DFT results

formula	symmetry	case	theory	result	observed
ZnAg$_2$SiTe$_4$	#82	-	r²SCAN	electron-phonon coupling λ with 0.1 holes per atom in r2SCAN 0.43; logarithmic mean energy of the phonons that couple with 0.1 holes per atom in r2SCAN 7.7 meV; superconducting temperature by anisotropic theory with 0.1 holes per atom in r2SCAN 0.5 K; superconducting temperature with 0.1 holes per atom in r2SCAN 0.4 K	-
CaSr$_5$O$_6$	#12	-	HSE	lattice thermal conductivity along a at 300 K by the Boltzmann equation in HSE06 6.34 W/(m K); lattice thermal conductivity along b at 300 K by the Boltzmann equation in HSE06 5.26 W/(m K); lattice thermal conductivity along c at 300 K by the Boltzmann equation in HSE06 6.08 W/(m K); free path beyond which half of the heat is carried at 300 K by the Boltzmann equation in HSE06 52.1 nm; mean lattice thermal conductivity with one isotope of each element at 300 K by the Boltzmann equation in HSE06 5.79 W/(m K); share of the heat-carrying phonons' scattering that is by four-phonon collisions at 300 K by the Boltzmann equation in HSE06 8.6 %	-
La3Mg7Tl4	Immm	-	r²SCAN	shear modulus 27 GPa; Young's modulus 68 GPa	-
MgLa$_2$GeO$_6$	#148	temperature: 300	GGA-PBEsol	lattice thermal conductivity along c at 300 K by the Boltzmann equation in PBEsol 2.52 W/(m K)	-
Al$_2$MnSi	#14	-	r²SCAN	volume 14.8 Å³ per atom	-
BaTe$_2$	#140	-	HSE	calculated least direct gap 1.95 eV	-
Nb5Si2As	I4/mcm	-	r²SCAN	volume 16.2 Å³ per atom	-
MgHg3Te4	P-43m	temperature: 300	HSE	lattice thermal conductivity along c at 300 K by the Boltzmann equation in HSE06 1.15 W/(m K)	-
C15 Ni$_2$Sc	-	-	r2SCAN, at 300 K with vibrations	volume at 300 K with vibrations by r2SCAN 13.54 Å³ per atom	volume 13.84 Å³/atom (diffraction)
Sc$_5$GeS$_5$	#12	(010) surface	r2SCAN+rVV10	work function 3.78 eV	-
SnHgCu$_2$Se$_2$S$_2$	#5	(111) surface	r²SCAN	surface energy 0.40 J/m²	-
Mn$_2$Sr$_2$Sb$_2$O	#194	-	r2SCAN+rVV10, with HSE06's ε∞	static dielectric constant 14.7	-
Ni$_3$Cu$_2$Li$_5$O$_{10}$	#2	-	r²SCAN	bulk modulus 140 GPa	-
Cr$_2$MnK$_2$S$_6$	#12	double counting: following, kelvin: 600	r2SCAN+DMFT at 600 K	magnetic ions' share of the states at the poorer edge of the gap by DMFT, taken as 0 if there is no gap or a wide band sets it 42 %	-
SnTeS	P21/c	-	r2SCAN+rVV10	density 4.72 g/cm³; energy above competing phases 89 meV/atom; cohesive energy 3.29 eV/atom	-
Sc$_6$HO	#163	-	r²SCAN	density 3.28 g/cm³; energy above competing phases 52 meV/atom; cohesive energy 4.55 eV/atom; states at Fermi level 0.80 per eV per atom	-
Co$_5$Fe$_{11}$	#221	-	r²SCAN	magnetic moment 2.40 μB per atom	-
Y$_{13}$Gd$_3$O$_{24}$	#1	-	r2SCAN, with HSE06's ε∞	static dielectric constant 12.8	-
Cu$_8$Ge	#139	-	r²SCAN	bulk modulus 156 GPa	-
Zn$_5$Rb$_2$As$_4$	#63	-	phonons at Γ and the response to a field (r2SCAN+rVV10)	static permittivity, as AMSET was given it 20.9; polar phonon's effective energy 23 meV	-
2H-YCuO2	P63/mmc	-	r²SCAN	volume 15.3 Å³ per atom	-
Mo$_7$Ta	#12	-	r²SCAN	shear modulus 120 GPa; Young's modulus 314 GPa	-
SnBeAg$_2$Te$_4$	#121	-	r2SCAN+rVV10	formation energy -0.18 eV per atom	-
Sr2PtGa	R3m	-	optB86b-vdW	volume 32.8 Å³ per atom	-
Pd$_{12}$Mn$_3$Ta	#139	-	r²SCAN	bulk modulus 170 GPa	-
cubic perovskite SrCoO3	Pm-3m	-	r²SCAN	magnetic moment 0.60 μB per atom	saturation moment per atom 0.5 μB (cubic perovskite)
ScBiTe$_3$	#10	-	r2SCAN+rVV10	bulk modulus 29 GPa	-
YCo2Ge2	I4/mmm	-	r2SCAN+rVV10	mean absorption of a small sphere in water from 400 to 700 nm 17.0 μm² per μm³	-
Sn$_4$Sr$_3$	#63	-	r²SCAN	density 5.26 g/cm³; energy above competing phases 57 meV/atom; cohesive energy 3.29 eV/atom; states at Fermi level 0.43 per eV per atom	-
VTiO$_3$	#161	-	r2SCAN+U	free path beyond which half of the heat is carried at 300 K by the Boltzmann equation in r2SCAN+U 35.7 nm; share of the heat-carrying phonons' scattering that is by four-phonon collisions at 300 K by the Boltzmann equation in r2SCAN+U 3.0 %	-
wolframite-type NbScO$_4$	#13	temperature: 300	HSE	lattice thermal conductivity in its best direction at 300 K by the Boltzmann equation in HSE06 10.83 W/(m K); mean lattice thermal conductivity with one isotope of each element at 300 K by the Boltzmann equation in HSE06 8.51 W/(m K); share of the heat-carrying phonons' scattering that is by four-phonon collisions at 300 K by the Boltzmann equation in HSE06 3.8 %; free path beyond which half of the heat is carried at 300 K by the Boltzmann equation in HSE06 24.1 nm; lattice thermal conductivity along a at 300 K by the Boltzmann equation in HSE06 8.80 W/(m K); lattice thermal conductivity along b at 300 K by the Boltzmann equation in HSE06 5.90 W/(m K)	-
Ag2CdGeS4	Pna21	-	Boltzmann equation in r2SCAN	share of the lattice thermal conductivity that is tunnelling between modes at 300 K by the Boltzmann equation in r2SCAN 31.67 %; ratio of the best direction's lattice thermal conductivity to the worst's at 300 K by the Boltzmann equation in r2SCAN 1.18; lattice thermal conductivity in its worst direction at 300 K by the Boltzmann equation in r2SCAN 0.45 W/(m K); mean width of the phonons, as a share of their frequency, at 300 K by the Boltzmann equation in r2SCAN 5.51 %; mean lattice thermal conductivity at 300 K by the Boltzmann equation in r2SCAN 0.49 W/(m K)	-